Calculated properties

Q: What does HSE06 give for iodine at the tellurium position in Li2MgGeTe4 (space group #82) (1/16 substitution)?
A: The lattice constant a is 6.440 Å, the lattice constant c is 12.26 Å, the mean distance from the doped site to its 4 nearest neighbours is 2.889 Å and the change in volume per atom is 1.388 %.

Task: estimate the r2SCAN result for bismuth at the niobium position in NbIr (space group #123) (1/16 substitution).
Answer: lattice constant a 2.870 Å, lattice constant c 3.889 Å, mean distance from the doped site to its 12 nearest neighbours 2.902 Å and change in volume per atom 1.140 %

Q: What does HSE06 give for beta-Sr2SiO4?
A: The lattice constant a is 5.699 Å, the lattice constant b is 7.099 Å, the lattice constant c is 11.02 Å, the density is 4.501 g/cm³, the mean distance to the nearest neighbour is 1.870 Å and the β of the conventional cell is 117.7 °.
Experiment gives Sr2SiO4 (P21/c) a = 5.661, b = 7.081 Å (298 K, synchrotron powder X-ray diffraction, on the paper's own axes). Experiment gives Sr2SiO4 (phase not stated) a density of 4.5 g/cm³.

Q: What does HSE06 give for Ga5P2Sb3 (space group #44)?
A: The lattice constant a is 4.145 Å, the lattice constant b is 20.70 Å, the lattice constant c is 5.867 Å, the density is 5.118 g/cm³, the mean distance to the nearest neighbour is 2.462 Å and the shortest distance between two atoms is 2.371 Å.

Task: estimate the PBEsol result for erbium at the yttrium position (14-fold site) in Y8Ni (space group #189) (x_Er = 6.25%).
Answer: lattice constant a 8.997 Å, lattice constant c 3.609 Å, mean distance from the doped site to its 2 nearest neighbours 2.799 Å and change in volume per atom -0.046 %

Q: What does r2SCAN give for TiTaNb (space group #156)?
A: The lattice constant a is 4.639 Å and the lattice constant c is 2.847 Å.

Task: estimate the r2SCAN result for inverse trirutile WV2O6.
Answer: lattice constant a 4.621 Å, lattice constant c 8.867 Å, density 6.696 g/cm³, mean distance to the nearest neighbour 1.936 Å and shortest distance between two atoms 1.928 Å
Experimentally, WV2O6 (P42/mnm) has a = 4.621, c = 8.886 Å (diffraction) and a density of 6560 kg/m³.

Task: estimate the r2SCAN result for Pb4GeTe5 (space group C2/m).
Answer: lattice constant a 7.847 Å, lattice constant b 4.530 Å and lattice constant c 18.83 Å

Q: What does r2SCAN give for Ti2Ta2Ge3Si5 (space group #5)?
A: The lattice constant a is 8.687 Å, the lattice constant b is 8.432 Å and the lattice constant c is 4.858 Å.

Task: estimate the r2SCAN result for Hg substituting for Cu (site 2 of 2) in Cu3SbSe4 (space group I-42m) (1 in 12).
Answer: lattice constant a 5.720 Å, lattice constant c 11.38 Å, mean distance from the doped site to its 4 nearest neighbours 2.657 Å and change in volume per atom 2.776 %

Q: What does r2SCAN give for niobium at the titanium position in TiSi (space group #65) (1/16 substitution)?
A: The lattice constant a is 3.617 Å, the lattice constant b is 4.222 Å, the lattice constant c is 3.801 Å, the mean distance from the doped site to its 12 nearest neighbours is 2.774 Å and the change in volume per atom is 0.603 %.

Task: estimate the HSE06 result for Cs2PdCl4 (space group P4/mmm).
Answer: lattice constant a 7.605 Å and lattice constant c 4.694 Å
Measurements on it find a = 7.438, c = 4.656 Å (quoted from Marchée and van Rosmalen).

Task: estimate the PBEsol result for osmium at the iron position in skutterudite BaFe4Sb12 (1/8 substitution).
Answer: lattice constant a 9.137 Å, mean distance from the doped site to its 6 nearest neighbours 2.618 Å and change in volume per atom 1.117 %

Task: estimate the r2SCAN result for Mg2ScVO6 (space group #146).
Answer: lattice constant a 5.127 Å and lattice constant c 13.67 Å

Q: What does r2SCAN give for tellurium at the arsenic position (site 4 of 4) in BiAs2S4 (space group #1) (1/8 substitution)?
A: The lattice constant a is 7.265 Å, the lattice constant b is 7.537 Å, the lattice constant c is 8.023 Å, the mean distance from the doped site to its 3 nearest neighbours is 2.696 Å and the change in volume per atom is 2.519 %.

Task: estimate the r2SCAN result for Y2MnCuC (space group #123) (remark: not the ground state).
Answer: lattice constant a 4.948 Å and lattice constant c 3.847 Å

Q: What does r2SCAN give for Ga substituting for Sn in WSnO4 (space group P213) (1 in 4)?
A: The lattice constant a is 7.313 Å, the mean distance from the doped site to its 3 nearest neighbours is 1.927 Å and the change in volume per atom is -1.433 %.

Task: estimate the r2SCAN result for arsenic at the silicon position (site 2 of 3) in SnGe12Si3 (space group #156) (1/9 substitution).
Answer: lattice constant a 4.023 Å, lattice constant c 26.32 Å, mean distance from the doped site to its 4 nearest neighbours 2.531 Å and change in volume per atom 0.540 %

Task: estimate the r2SCAN result for C substituting for Ge in SnGeSi (space group I-4m2) (10% C).
Answer: lattice constant a 4.100 Å, lattice constant c 17.51 Å, mean distance from the doped site to its 4 nearest neighbours 2.140 Å and change in volume per atom -4.113 %

Task: estimate the r2SCAN result for Y2RhGa6 (space group P-3).
Answer: lattice constant a 5.780 Å and lattice constant c 5.668 Å

Task: estimate the r2SCAN result for TiNbW2N4 (space group Pmm2).
Answer: lattice constant a 2.837 Å, lattice constant b 2.894 Å and lattice constant c 9.987 Å

Task: estimate the r2SCAN result for Ag2Cu2Al (space group #156).
Answer: lattice constant a 2.799 Å and lattice constant c 21.62 Å

Q: What does r2SCAN give for V7Ge (space group Pm-3)?
A: The lattice constant a is 4.740 Å.

Q: What does HSE06 give for tin at the arsenic position in NaNiAsO4 (space group #148) (1/6 substitution)?
A: The lattice constant a is 5.008 Å, the lattice constant c is 26.43 Å, the mean distance from the doped site to its 4 nearest neighbours is 1.948 Å and the change in volume per atom is 1.342 %.

Q: What does r2SCAN give for SrY2Ag2Al7 (space group #12)?
A: The lattice constant a is 9.727 Å, the lattice constant b is 5.616 Å and the lattice constant c is 9.406 Å.

Task: estimate the HSE06 result for Ag2CdGeS2Se2 (space group #42).
Answer: lattice constant a 8.044 Å, lattice constant b 8.252 Å, lattice constant c 12.00 Å, density 5.194 g/cm³, mean distance to the nearest neighbour 2.394 Å and mean distance from Ag to its 4 nearest neighbours 2.607 Å

Task: estimate the r2SCAN result for tellurium at the gallium position in chalcopyrite CuGaSe2 (1/8 substitution).
Answer: lattice constant a 5.628 Å, lattice constant c 11.28 Å, mean distance from the doped site to its 4 nearest neighbours 2.838 Å and change in volume per atom 2.382 %

Q: What does PBEsol give for cadmium at the indium position in InGaSSe (space group #10) (1/8 substitution)?
A: The lattice constant a is 4.487 Å, the lattice constant b is 3.843 Å, the lattice constant c is 10.46 Å, the mean distance from the doped site to its 4 nearest neighbours is 2.667 Å and the change in volume per atom is -3.763 %.

Task: estimate the HSE06 result for Zn6S5Se (space group #5).
Answer: lattice constant a 12.23 Å, lattice constant b 5.470 Å, lattice constant c 7.737 Å, density 4.271 g/cm³, mean distance to the nearest neighbour 2.357 Å and β of the conventional cell 108.4 °

Task: estimate the r2SCAN result for gold at the magnesium position in double perovskite Ba2MgMoO6 (1/4 substitution).
Answer: lattice constant a 8.172 Å and change in volume per atom 2.893 %

Task: estimate the r2SCAN result for aluminum at the mercury position in Cd2Hg2SeTe3 (space group #115) (x_Al = 12.5%).
Answer: lattice constant a 4.581 Å, lattice constant c 12.83 Å, mean distance from the doped site to its 4 nearest neighbours 2.664 Å and change in volume per atom -0.057 %

Task: estimate the r2SCAN result for As substituting for Ge (5-fold site) in CaPdPtGe2 (space group Cmme) (1 in 12).
Answer: lattice constant a 6.088 Å, lattice constant b 6.100 Å, lattice constant c 10.12 Å, mean distance from the doped site to its 5 nearest neighbours 2.546 Å and change in volume per atom -0.016 %